Calculated properties

According to HSE06 hybrid DFT, orthorhombic ZrRuSi (Pnma) (-1.2% uniaxial strain along [001]) has a computed band gap of 0.0 eV. In experiments on unstrained ZrRuSi (Fe2P type, P-62m), the band gap is 0 eV (a metal, no gap).

According to HSE06 hybrid DFT, tetragonal Sr$_{4}$Zn (I4/mmm) (-1.2% biaxial strain in the (100) plane) has a computed band gap of 0.0 eV.

At the r2SCAN meta-GGA level, chalcopyrite ZnSiP$_{2}$ (I$\bar{4}$2d) shows a computed band gap of 1.6 eV. In experiments on ZnSiP2 (I-42d), the band gap is 2.07 eV (chalcopyrite, 298 K, pseudodirect, possibly indirect).

At the HSE06 hybrid DFT level, tetragonal FePd$_{2}$Zn (I4/mmm) (spins up-down-up-down) shows a computed band gap of 0.0 eV.

At the DFT-LDA level, tetragonal ordered Sn$_{0.5}$Ge$_{0.25}$Si$_{0.25}$O$_{2}$ (I$\bar{4}$) shows a computed band gap of 1.5 eV.

At the DFT (PBEsol) level, tetragonal Ta$_{2}$W$_{2}$Co (I4/mmm) (remark: not the ground state) shows a computed band gap of 0.0 eV.

According to DD-PBE0, tetragonal Bi$_{2}$OS$_{2}$ (P4/nmm) (-1.5% biaxial strain in the (001) plane) has a computed band gap of 1.2 eV. As measured, unstrained Bi2OS2 (tetragonal layered, CeOBiS2 type, P4/nmm) has a band gap of 0.99 eV (powder, diffuse reflectance).

At the r2SCAN meta-GGA level, monoclinic AgCu$_{2}$In$_{5}$ (Cm) (-2.4% biaxial strain in the (001) plane) shows a computed band gap of 0.0 eV.

At the HSE06 hybrid DFT level, cubic Cs$_{2}$InBiBr$_{6}$ (Fm$\bar{3}$m) shows a computed band gap of 1.3 eV.

According to HSE06 hybrid DFT, orthorhombic ordered CdS$_{0.25}$Se$_{0.75}$ (Pmm2) (on the lattice of Hg4SSe3) has a computed band gap of 1.5 eV.

At the HSE06 hybrid DFT level, rhombohedral Nb$_{4}$W$_{2}$CoCu (R$\bar{3}$m) shows a computed band gap of 0.0 eV.

At the HSE06 hybrid DFT level, hexagonal ScAuAl (P$\bar{6}$2m) shows a computed band gap of 0.0 eV.

At the HSE06 hybrid DFT level, triclinic Sc$_{2}$HfZr$_{2}$Co$_{2}$ (P1) shows a computed band gap of 0.0 eV.

At the HSE06 hybrid DFT level, Cr2Ir (Fd-3m) (+1% biaxial strain in the (001) plane, other dimensions held) shows a computed band gap of 0.0 eV.

According to PBE0, Mg2FeH6 (Fm-3m) (+2.25% shear strain between [110] and [001]) has a computed band gap of 4.7 eV.

At the revPBE0 level, HfZrPt2AlBi (I-4, No. 82) (uniaxial strain ε = +2% along [001]) shows a computed band gap of 1.8 eV.

At the HSE06 hybrid DFT level, rhombohedral Ca$_{2}$ZnSeO$_{6}$ (R3) (on the lattice of Ca2ZnWO6) shows a computed band gap of 2.8 eV.

According to HSE06 hybrid DFT, rhombohedral ordered Na$_{0.8}$Li$_{0.2}$I (R$\bar{3}$m) has a computed band gap of 4.7 eV.

At the GW (G0W0@r²SCAN) level, monoclinic Ag$_{6}$AsPSe$_{8}$ (Pm) (remark: doubtful: the cells may differ in a second way, such as a distortion that only some of them made, so their differences needn't come from the stated change) shows a computed band gap of 1.1 eV.

According to DFT (PBEsol), monoclinic Mo$_{2}$As$_{3}$ (C2/m) (+2% uniaxial strain along [001], other dimensions held) has a computed band gap of 0.0 eV.

According to HSE06 hybrid DFT, chalcopyrite CuGaSe$_{2}$ (I$\bar{4}$2d) (-0.8% biaxial strain in the (110) plane) has a computed band gap of 1.5 eV. When unstrained CuGaSe2 (I-42d) is measured, the band gap is 1.64 eV.

According to vdW-DF2, hexagonal Mn$_{6}$NiAs$_{2}$ (P$\bar{6}$2m) (remark: doubtful) has a computed band gap of 0.0 eV.

At the HSE03 level, cubic RaSrCaFeS$_{6}$ (F$\bar{4}$3m) (spins alternating (111) planes) shows a computed band gap of 0.0 eV.

According to r2SCAN meta-GGA, triclinic ordered YAl$_{0.25}$In$_{0.75}$O$_{3}$ (P$\bar{1}$) has a computed band gap of 3.8 eV.